optB88-vdW run on ZrCl [R-3m, rhombohedral] (remark: doubtful) finished: DOS near E_F (about ±0.2 eV) = 0.207 states/eV per atom
LDA run on Se [Pmma, orthorhombic] finished: DOS near E_F (about ±0.2 eV) = 0.460 states/eV per atom
PBE run on Cu₃Ag₃Sn₂ [P4mm, tetragonal], -4.5% biaxial strain in (001), no Poisson relaxation finished: DOS near E_F (about ±0.2 eV) = 0.278 states/eV per atom, E_strained − E_unstrained = 47.02 meV atom⁻¹, mean biaxial stress (tension positive) = -10.79 GPa
LDA run on TiTaRu2 [Fm-3m] (remark: doubtful) finished: DOS near E_F (about ±0.2 eV) = 0.899 states/eV per atom
r2SCAN+rVV10 run on MnZnPBr [R3m] (remark: doubtful) finished: DOS near E_F (about ±0.2 eV) = 0.025 states/eV per atom, spin polarization around the Fermi energy = 90.43 %
PBEsol run on Rb4Cd2CS2 [P4/mmm], at 1.5 GPa finished: DOS near E_F (about ±0.2 eV) = 0.471 states/eV per atom
LDA+SOC run on tetragonal WSi2 [I4/mmm], -1.5% biaxial strain in the (100) plane finished: DOS near E_F (about ±0.2 eV) = 0.092 states/eV per atom
PBE run on TiAl2 [Cmcm] finished: DOS near E_F (about ±0.2 eV) = 0.717 states/eV per atom
LDA run on TaSTe [P-6m2] finished: DOS near E_F (about ±0.2 eV) = 1.108 states/eV per atom
PBE run on hcp Co [P6₃/mmc, hexagonal], (0001)-plane biaxial strain: +2% finished: DOS near E_F (about ±0.2 eV) = 0.838 states/eV per atom, spin polarization around the Fermi energy = -62.01 %, highest spin magnetic moment among all atomic sites = 1.678 μB [experiment: unstrained Co (P63/mmc): ordered moment 1.71 μB (powder, for Co)]
LDA run on ZrZn₃ [Pm-3m, cubic], keeping the TiZn₃ lattice finished: DOS near E_F (about ±0.2 eV) = 0.582 states/eV per atom, ⟨v_F⟩ = 4.489 10⁵ m/s, G_VRH = 78.36 GPa, E_Hill = 207.8 GPa, elastic constant C11 = 255.9 GPa, elastic constant C12 = 170.2 GPa
LAK run on PtBi [P63/mmc], on the lattice of PtSn finished: DOS near E_F (about ±0.2 eV) = 0.387 states/eV per atom, ⟨v_F⟩ = 9.917 10⁵ m/s
PBEsol run on Ag7Mg [P-6m2] finished: DOS near E_F (about ±0.2 eV) = 0.315 states/eV per atom
LAK run on ordered NiGe₀.₅Si₀.₅ [Pmc2₁, orthorhombic], +4.5% shear deformation between [010] and [001] finished: DOS near E_F (about ±0.2 eV) = 0.286 states/eV per atom
r2SCAN+rVV10 run on PbGe [R-3m] finished: DOS near E_F (about ±0.2 eV) = 0.535 states/eV per atom, ⟨v_F⟩ = 7.719 10⁵ m/s
PBEsol run on MnFe₂Ni₃ [Pmmm, orthorhombic] finished: DOS near E_F (about ±0.2 eV) = 1.085 states/eV per atom, spin polarization around the Fermi energy = 28.87 %, highest spin magnetic moment among all atomic sites = 2.412 μB
PBE run on NiAs-type MoN [P63/mmc], +0.75% biaxial strain in the (0001) plane finished: DOS near E_F (about ±0.2 eV) = 0.490 states/eV per atom, ⟨v_F⟩ = 6.762 10⁵ m/s, E_strained − E_unstrained = 2.289 meV atom⁻¹, mean biaxial stress (tension positive) = 4.753 GPa
rVV10 run on LaVSe₂Te₂ [P-6m2, hexagonal] finished: DOS near E_F (about ±0.2 eV) = 0.545 states/eV per atom, spin polarization around the Fermi energy = 73.67 %, highest spin magnetic moment among all atomic sites = 1.827 μB
PBE run on InSbO₂Se₂ [Cmmm, orthorhombic], keeping the InSbO₂S₂ lattice finished: DOS near E_F (about ±0.2 eV) = 0.281 states/eV per atom
PBE run on K2AuInI6 [P4/mmm] (remark: doubtful) finished: DOS near E_F (about ±0.2 eV) = 0.110 states/eV per atom
LDA run on Fe₂PCl [P4mm, tetragonal], +2% strain along [110], no Poisson relaxation finished: DOS near E_F (about ±0.2 eV) = 0.783 states/eV per atom, ⟨v_F⟩ = 2.244 10⁵ m/s, spin polarization around the Fermi energy = -28.65 %, highest spin magnetic moment among all atomic sites = 2.021 μB
PBEsol run on GeAs₂S₂Te₂ [I-4m2, tetragonal], keeping the GeSb₂S₂Te₂ lattice finished: DOS near E_F (about ±0.2 eV) = 0.380 states/eV per atom
PBE run on GaP [P-6m2, hexagonal] finished: DOS near E_F (about ±0.2 eV) = 0.369 states/eV per atom, ⟨v_F⟩ = 10.61 10⁵ m/s, relative energy vs. the wurtzite polymorph = 531.4 meV atom⁻¹
PBEsol run on Co2PtNi [Pmmm] finished: DOS near E_F (about ±0.2 eV) = 1.117 states/eV per atom, ⟨v_F⟩ = 2.910 10⁵ m/s, spin polarization around the Fermi energy = -69.99 %, highest spin magnetic moment among all atomic sites = 1.722 μB